Computed values

When Cs3Mn3V4O16 (P-1, no. 2) is calculated with r2SCAN+U, the mean atomic volume is 16.8 Å³ per atom. When it is measured, the volume is 16.60 Å³/atom (diffraction).
When SrInIO6 (P-31c, no. 163) is calculated with hybrid DFT (HSE06), the calculated minimum vertical gap between the valence and conduction bands is 4.31 eV.
We ran r2SCAN's bands fitted to HSE06's (with spin-orbit coupling) on CdGaSbTe (R3m, no. 160) and found that its energy gap Eg of the band structure used, at the HSE06+SOC level is 0.41 eV.
When PtSnO4 (P2/m, no. 10) is calculated with DFT (r2SCAN), the bulk modulus B is 214 GPa.